First-principles data

Calculations on CsCoO₂ (space group Pna2₁) (transition: Néel) with r2SCAN+U fit to orders, mean field yield a mean-field T_N from exchange constants fitted to magnetic orderings of 1111 K.
Calculations on Rb₂In₃ (space group I4/mmm) with r2SCAN yield a formation enthalpy of -0.27 eV/atom.
With r2SCAN+U, we obtain for Li5Fe3Si2O10 (space group P1) a formation enthalpy of -2.27 eV/atom.
In experiments on Sb2Te3 (R-3m), the volume is 31.97 Å³/atom (302 K, diffraction). With r2SCAN+rVV10, we obtain for antimony(III) telluride (space group I-43d) a volume per atom of 40.7 Å³ per atom.
Calculations on SrY₂Al₂O₇ (space group I4/mmm) with HSE06 yield a theoretical minimum vertical gap between the valence and conduction bands of 5.91 eV.
Calculations on Y₂In₃N₅ (space group Cmcm) with r2SCAN yield a density of 6.27 g/cm3 and an atomization energy per atom of 4.68 eV/atom.
With HSE06, we obtain for CsTlF₃ (space group Fm-3m) a theoretical band gap of 3.73 eV.
In experiments on CsH (Fm-3m), the volume is 32.40 Å³/atom (diffraction). Calculations on cesium hydride (space group I4/mcm) with r2SCAN yield a volume per atom of 44.2 Å³ per atom.
With r2SCAN, we obtain for CuCoF6 (space group R-3) a volume per atom of 10.6 Å³ per atom.
With r2SCAN+D4, we obtain for (SF₃)(SOF₂)(SO₃F) (space group P1) a Raman shift of the strongest line above 50 cm⁻¹ of 870 cm^-1, a differential Raman cross-section per unit volume of the most intense peak above 50 cm⁻¹ of 42.8 10⁻⁹ per cm and steradian, a total Raman scattering efficiency above 50 cm⁻¹ (excluding LO modes) of 454.9 10⁻⁹ per cm and steradian, a Raman peak area ratio A_strongest/A_total for non-LO modes above 50 cm⁻¹ of 9 % and a maximum zone-center phonon frequency without the nonanalytic correction of 1368 cm^-1.
With r2SCAN, we obtain for L10 NiPt a density of 16.06 g/cm3, an atomization energy per atom of 5.30 eV/atom and a DOS(EF) of 1.01 per eV per atom.
Calculations on Ba2Fe2O5 (space group P21) with a study of an altermagnet's splitting in HSE06 (with r2SCAN's k-mesh correction) (remark: from a coarse k-mesh) yield an average altermagnetic spin splitting (HSE06) of 0.028 eV.